Zr2FePd (space group P4/mmm) by v2-sregTM -> calculated band-gap energy 0.0 eV
RhBi2 (space group P21/c) by HSE06 -> calculated band-gap energy 0.0 eV [experiment: RhBi2 (phase not stated): band gap = 0 eV (a metal, no gap)]
FrNa2Li2CuP2 (space group C2/m) by HSE06 -> calculated band-gap energy 1.6 eV
LiCdBO3 (space group P-1), (110) slab, 13.1 Å thick by PBEsol -> calculated band-gap energy 2.4 eV
Cu2P, thin (111)-oriented layer, thickness t ≈ 12 Å by HISS+SOC -> calculated band-gap energy 0.0 eV
HfSnO4 (space group Pnc2) by PBEsol -> calculated band-gap energy 3.0 eV
B5As3Sb2 (space group C2), (100) slab, 11.7 Å thick by HISS -> calculated band-gap energy 0.9 eV
InBi3Te4 (space group I4/mmm) by BEEF-vdW -> calculated band-gap energy 0.0 eV
MgInSnBi, thin (110)-oriented layer, approximately 7 Å thick, indexed in the unit cell of the ordered structure by HSE06 -> calculated band-gap energy 0.0 eV
Mg3ZnO4 (space group P4/nmm) by HSE06 -> calculated band-gap energy 4.5 eV
In3BiSe (space group P21/m), (001) slab, 9.6 Å thick by LDA -> calculated band-gap energy 0.0 eV
Fe3Pt, thin (100)-oriented layer, thickness t ≈ 7 Å by HSE06 -> calculated band-gap energy 0.0 eV
La2HfZrPt2 (space group Ibam) by HISS -> calculated band-gap energy 0.0 eV
BaCF (space group C2/m), (010) surface, 10.8 Å film by PBEsol (remark: doubtful: the cell isn't fully relaxed) -> calculated band-gap energy 2.9 eV
HfTiV2Se8 (space group C2/m) by HSE06+D3(BJ) -> calculated band-gap energy 0.0 eV
Sc3RhNi2 (space group P4/mmm), (110) slab, 4.4 Å thick by HSE06 -> calculated band-gap energy 0.0 eV
Ag2PdCoF6 (space group P-1), (110) surface, 6.4 Å film by HSEsol -> calculated band-gap energy 2.0 eV
Mo2S3Se (space group P1) by r2SCAN0 -> calculated band-gap energy 2.2 eV [experiment: Mo2S3Se (alloy, P63/mmc): optical gap = 1.79 eV (1 layer, photoluminescence)]
PbSn2SSe2 (space group I4/mmm), (110) slab, 11.8 Å thick by PBEsol -> calculated band-gap energy 0.5 eV
Sr2SeH2 (space group C2/m) by PBEsol (remark: doubtful: it relaxed to a cell whose proportions differ from the given one's by over 8%) -> calculated band-gap energy 2.1 eV
Rb4BeP2 (space group R-3m), (11-20) slab, 8.6 Å thick by r2SCAN -> calculated band-gap energy 0.6 eV
GaAl2PAs2 (space group Immm), (100) slab, 7.2 Å thick by r2SCAN+D4 -> calculated band-gap energy 0.0 eV
Ta2NbWC2 (space group P3m1), (11-20) surface, 7.7 Å film by vdW-DF3-opt2 -> calculated band-gap energy 0.0 eV
Ba4Te3Se (space group Im-3m) by MS-PBEl -> calculated band-gap energy 1.3 eV